Computed values

Q: What does SCAN give for Si substituting for As in LiAsF6 (R-3) (1 in 4) (remark: doubtful: it includes the strain energy of another functional's geometry)?
A: The substitution energy is -2.18 eV.

Task: estimate the PET-OMat-S (machine-learned potential) result for a MoPAs(1 1 0) slab (#36) (12.4 Å film).
Answer: surface formation energy 1.51 J/m2

Q: What does PBEsol give for the (11-20) surface of InGaAlSb3 (P3m1) (8.9 Å film)?
A: The average nearest-neighbor distance is 2.680 Å, the distance between the top and bottom atomic planes of the slab is 7.650 Å and the closest atom–atom distance is 2.630 Å.

Experiment gives LiI (Fm-3m) an ionisation energy of 7.3 eV (photoemission threshold).
Task: estimate the LAK result for a (1 1 0) slab of LiI (lithium iodide) (#225) (4.2 Å film).
Answer: valence band maximum below the vacuum level 6.23 eV

Task: estimate the r²SCAN result for AgCoO2 (silver cobalt oxide) (#166).
Answer: calculated E_g (direct) 1.307 eV

Task: estimate the PBEsol result for a B2 TiZn(1 1 0) slab (#221) (6.6 Å film).
Answer: surface formation energy 2.09 J/m2

Task: estimate the r2SCAN+D3(BJ) result for a BaSeS3(0 0 1) slab (#11) (6.8 Å film).
Answer: valence band maximum below the vacuum level 5.19 eV

Task: estimate the rev-vdW-DF2 result for Ge2SbAlSe5 (P3m1).
Answer: calculated E_g (direct) 0.549 eV

In experiments on CaSnO3 (Pnma), the band gap is 4.4 eV (powder, diffuse reflectance).
Q: What does LDA give for perovskite calcium stannate?
A: The calculated energy gap is 2.15 eV.

Q: What does LDA give for SnZnSSe (R3m)?
A: The direction-averaged hole mass m_h (harmonic mean) is 0.378 m_0.

Q: What does PBE+D3(BJ) give for a neutral Ti vacancy in HfTiPtSe6 (P3m1) (36-atom cell)?
A: The DOS within ~0.4 eV of E_F is 0.301 states/eV per atom.

Task: estimate the PBEsol result for neutral vanadium on the Ti site in TiVO4 (#1) (36-atom cell).
Answer: DOS within ~0.4 eV of E_F 0.388 states/eV per atom, spin polarisation in the vicinity of the Fermi level 79.99 %, total spin magnetic moment of the cell 7 μB and maximum spin magnetic moment on a single atom 0.823 μB

Task: estimate the SevenNet-0 (machine-learned potential) result for HfSnO4 (P21/m).
Answer: ΔH_f -2.56 eV atom⁻¹

Q: What does PBE give for AuCl (gold(I) chloride) (#141)?
A: The atomic volume is 28.3 A^3/atom.

Q: What does HSE06@PBE give for an ordered Ba0.5Sr0.5F2(1 0 0) slab (#129) (6.3 Å film)?
A: The valence band maximum below the vacuum level is 7.92 eV.

Task: estimate the LDA result for neutral Ag on the Al site in AgAl (#166) (32-atom cell).
Answer: DOS within ~0.4 eV of E_F 0.314 states/eV per atom

Q: What does PBEsol give for a Rh3Si2(0001) slab (#164) (20.2 Å film)?
A: The average nearest-neighbor distance is 2.399 Å, the distance between the top and bottom atomic planes of the slab is 18.25 Å and the closest atom–atom distance is 2.349 Å.

Q: What does PBE give for a Sn2CGe(11-20) slab (#160) (7.8 Å film)?
A: The E_vac − E_CBM is 4.05 eV.

Q: What does PBEsol give for W2CrMoO12 (#75) (remark: doubtful: the cell and its end members may not have kept one structure)?
A: The WMoO6–WCrO6 mixing energy (P4cc endmembers as reference) is 13.57 meV/atom.

Task: estimate the SevenNet-l3i5 (machine-learned potential) result for a neutral Si vacancy defect (site 3 of 3) in ordered SnSi1.5Ge1.5C (#1) (30-atom cell, from the pure elements) (remark: doubtful: it relaxed to a cell whose proportions differ from the given one's by over 8%).
Answer: E_form 0.11 eV

Q: What does MACE-MPA-0 (machine-learned potential) give for MgCdZnO3 (Cm)?
A: The Voigt–Reuss–Hill shear modulus is 30.90 GPa and the Hill Young's modulus E_H is 84.18 GPa.

Q: What does r²SCAN give for a sheet of YCl?
A: The work function is 4.63 eV.

Task: estimate the PBE result for HfSiO4 (hafnium silicate) (#186).
Answer: unit-cell parameter a 5.834 Å and length of lattice vector c 9.505 Å

Q: What does PBE give for ordered GaP0.2Sb0.8 (#160)?
A: The unit-cell parameter a is 4.303 Å and the length of lattice vector c is 52.66 Å.

Task: estimate the revTPSS result for Ag4WO4 (#139) (remark: doubtful: it includes the strain energy of another functional's geometry).
Answer: ΔH_f -0.55 eV atom⁻¹

Task: estimate the PBE result for a substitutional Al impurity at the Si site in Co3NiSi8 (#221) (1 in 16).
Answer: DOS within ~0.4 eV of E_F 0.308 states/eV per atom

Task: estimate the PBEsol result for PbCdSnTe3 (#8).
Answer: avg. distance from Te to its 6 NNs 3.125 Å

Q: What does PBEsol give for a substitutional Au impurity at the Ni site in Co3NiSi4 (#146) (1 in 4)?
A: The substitution energy is 2.85 eV.

Q: What does r²SCAN give for a (110) film of CoSi2 (about 9 Å thick, with Mo for the outermost Si)?
A: The DOS within ~0.2 eV of E_F is 0.693 states/eV per atom, the spin polarisation in the vicinity of the Fermi level is -27.50 % and the maximum spin magnetic moment on a single atom is 0.470 μB.

Task: estimate the PBE+D3(BJ) result for a substitutional La impurity at the Hf site (site 2 of 4) in ordered HfS0.5Se0.5Te (#156) (1 in 12).
Answer: substitution energy 0.34 eV

Q: What does PBE give for a RhCo(11-20) slab (#187) (4.0 Å film)?
A: The DOS within ~0.2 eV of E_F is 1.354 states/eV per atom, the spin polarisation in the vicinity of the Fermi level is -21.58 % and the maximum spin magnetic moment on a single atom is 2.039 μB.

As measured, SrTiO3 (I4/mcm) has a = 5.507, c = 7.796 Å (50 K). As measured, SrTiO3 (tausonite, cubic perovskite, Pm-3m) has a density of 5.12 g/cm³.
Q: What does r²SCAN give for tetragonal SrTiO3 (I4/mcm)?
A: The density is 5.087 g/cc, the average nearest-neighbor distance is 2.103 Å, the unit-cell parameter a is 5.528 Å, the length of lattice vector c is 7.840 Å and the avg. distance from Ti to its 6 NNs is 1.959 Å.